{"formula": "rhombohedral AuCuBr2", "sg": "R3m, #160", "case": "pressurized to 1.5 GPa", "xc": "PET-OMat-S (machine-learned potential)", "atomic volume [Å3/atom]": 25.1}
{"formula": "orthorhombic Si4C3Ge", "sg": "Amm2, #38", "xc": "DFT (PBEsol)", "atomic volume [Å3/atom]": 12.6}
{"formula": "Mg4NAsCl2", "sg": "I-4m2", "xc": "PET-OMAD-S (machine-learned potential)", "frequency of the lowest Γ-point optical mode (negative values denote imaginary frequencies) [cm^-1]": -176.8}
{"formula": "hexagonal HfSiC2", "sg": "P6_3mc, #186", "xc": "vdW-DF-cx", "remark": "doubtful: it includes the strain energy of another functional's geometry", "formation enthalpy [eV atom⁻¹]": -0.08}
{"formula": "ZnTe", "sg": "F-43m", "xc": "DFT (r2SCAN)", "electron band mass [m_e]": 0.11, "observed": "electron mass 0.12 m_e (average weighted mass)"}
{"formula": "tetragonal ScYN2", "sg": "P4/mmm, #123", "xc": "DFT (PBEsol)", "remark": "doubtful", "elastic constant C44 [GPa]": 140.5, "Hill-averaged Poisson ratio": 0.199, "longitudinal sound speed in the polycrystalline material [km s⁻¹]": 8.448, "polycrystalline transverse sound velocity [km s⁻¹]": 5.182, "elastic Debye temperature θ_D [K]": 727.1}
{"formula": "orthorhombic ScNbGe2", "sg": "Pmn2_1, #31", "case": "(100) plane strained biaxially by -0.75%", "xc": "DFT (PBE)", "strain energy [meV per atom]": 1.419, "average in-plane stress (tensile positive) [GPa]": -1.563}
{"formula": "orthorhombic BiSbSeTe2", "sg": "Imm2, #44", "xc": "PET-MAD-S 1.6 (machine-learned potential)", "atomic volume [Å3/atom]": 31.1}
{"formula": "beta-BiNbO4", "xc": "DFT (PBE)", "remark": "doubtful: it includes the strain energy of another functional's geometry", "total-energy difference E − E_P-4m2 [meV per atom]": -280.2}
{"formula": "TeSe5", "sg": "C2", "case": "+1% biaxial strain in the (010) plane", "xc": "DFT (PBEsol)", "maximum first-shell Se–neighbour separation r_max [Å]": 2.669, "strain perpendicular to the (010) plane [%]": -0.979}
{"formula": "hexagonal CuMgS2", "sg": "P-6m2, #187", "xc": "DFT (PBE)", "formation enthalpy [eV atom⁻¹]": -0.56}
{"formula": "epsilon-InSe", "case": "under biaxial strain of -2.4% in the (0001) plane, other dimensions fixed", "xc": "PET-OMAD-S+D3(BJ) (machine-learned potential)", "frequency of the lowest Γ-point optical mode (negative values denote imaginary frequencies) [cm^-1]": 20.98}
{"formula": "tetragonal Ge5C", "sg": "I-4m2, #119", "xc": "DFT (PBE)", "atomic volume [Å3/atom]": 19.7}
{"formula": "monoclinic Mg2HgIn2Si", "sg": "Pm, #6", "xc": "MACE-MPA-0 (machine-learned potential)", "remark": "without LO-TO splitting", "maximum zone-center phonon frequency (no LO-TO splitting) [cm^-1]": 218}
{"formula": "orthorhombic As3N5", "sg": "Imm2, #44", "xc": "PBE0@PBE", "calculated electronic band gap [eV]": 3.15}
{"formula": "cubic MoMn2Si", "sg": "Fm-3m, #225", "xc": "PET-OMat-S (machine-learned potential)", "G_VRH [GPa]": 104.5, "VRH Young's modulus [GPa]": 276.9, "elastic constant C11 [GPa]": 414.3, "elastic constant C12 [GPa]": 188.3, "elastic constant C44 [GPa]": 99.14, "Hill-averaged Poisson ratio": 0.325}
{"formula": "orthorhombic ordered Sn0.5Ge0.5", "sg": "Fmmm, #69", "xc": "DFT (PBE)", "atomic volume [Å3/atom]": 24.1}
{"formula": "hexagonal MoN", "sg": "P6_3/mmc, #194", "xc": "DFT (PBE)", "formation enthalpy [eV atom⁻¹]": -0.64, "observed": "MoN (phase not stated): formation enthalpy -70 kJ/mol"}
{"formula": "tetragonal Bi2ScAlO6", "sg": "P4/mmm, #123", "case": "pressurized to 8 GPa", "xc": "TPSS", "atomic volume [Å3/atom]": 11.5}
{"formula": "monoclinic Co5PdNi", "sg": "Cm, #8", "xc": "EAM (force field)", "frequency of the lowest Γ-point optical mode (negative values denote imaginary frequencies) [cm^-1]": 96.54}
{"formula": "2H-SiC", "case": "+0.5% axial strain in the [0001] direction", "xc": "DFT (PBEsol)", "calculated E_g^dir [eV]": 3.865, "observed": "unstrained SiC (3C, F-43m): smallest direct gap 5.8 eV (X5v-X1c critical point transition, assigned with band calculation, reflectivity)"}
{"formula": "Ba2ZrTiO6", "sg": "Fm-3m", "case": "-0.8% biaxial strain in the (110) plane", "xc": "DFT (PBEsol)", "strain energy [meV per atom]": 2.080, "average in-plane stress (tensile positive) [GPa]": -2.852}
{"formula": "orthorhombic TiVSi2", "sg": "Pmm2, #25", "case": "(010) plane strained biaxially by +1.2%", "xc": "DFT (PBE)", "calculated electronic band gap [eV]": 0.00}
{"formula": "rhombohedral ordered Mg0.5Hg0.5Se", "sg": "R3m, #160", "case": "(0001) plane strained biaxially by -0.8%", "xc": "DFT (PBE)", "lattice constant a [Å]": 4.317, "lattice parameter c [Å]": 21.20, "theoretical density [g/cm3]": 5.573, "average nearest-neighbor distance [Å]": 2.626, "d_min(Se–first shell) [Å]": 2.606, "maximum first-shell Se–neighbour separation r_max [Å]": 2.702}
{"formula": "rhombohedral PtNiSe2", "sg": "R3m, #160", "xc": "PBE+D3(BJ)", "formation enthalpy [eV atom⁻¹]": -0.21}
{"formula": "trigonal ZnPbSeTe", "sg": "P3m1, #156", "xc": "MACE-MPA-0 (machine-learned potential)", "remark": "doubtful: the cell is unstable against strain in DFT", "bulk modulus [GPa]": 23}
{"formula": "cubic BaTiO3", "sg": "Pm-3m, #221", "xc": "GW (G0W0 from PBE)", "calculated E_g^dir [eV]": 3.160, "observed": "band gap 3.41 eV (thermal gap from high-temperature equilibrium conductivity (above 600 C), conductivity minimum vs PO2)"}
{"formula": "rhombohedral BiSb3Te6", "sg": "R3m, #160", "case": "-1.2% axial strain in the [1-100] direction", "xc": "PBE+D3", "strain energy [meV per atom]": 0.815, "uniaxial stress (tension positive) [GPa]": -0.650}
{"formula": "tetragonal HfSe2", "sg": "P4_2/nmc, #137", "case": "pressurized to 1.5 GPa", "xc": "hybrid DFT (HSE06)", "calculated E_g^dir [eV]": 0.898, "observed": "HfSe2 (1T, P-3m1) at ambient pressure: smallest direct gap 2.02 eV (reflectivity)"}
{"formula": "orthorhombic ordered HfSn0.5Ge0.5O4", "sg": "Immm, #71", "case": "pressurized to 10 GPa", "xc": "HSE06@PBE", "calculated electronic band gap [eV]": 4.10}
{"formula": "TaNbN", "sg": "Cm", "case": "+4.5% biaxial strain in the (001) plane, other dimensions held", "xc": "LAK", "D(E) averaged from about 0.2 eV below to about 0.2 eV above E_F [states/eV per atom]": 0.347}
{"formula": "monoclinic HfSnSi2O8", "sg": "Pm, #6", "case": "(001) plane strained biaxially by +3%", "xc": "DFT (PBEsol)", "remark": "doubtful", "strain energy [meV per atom]": 17.80}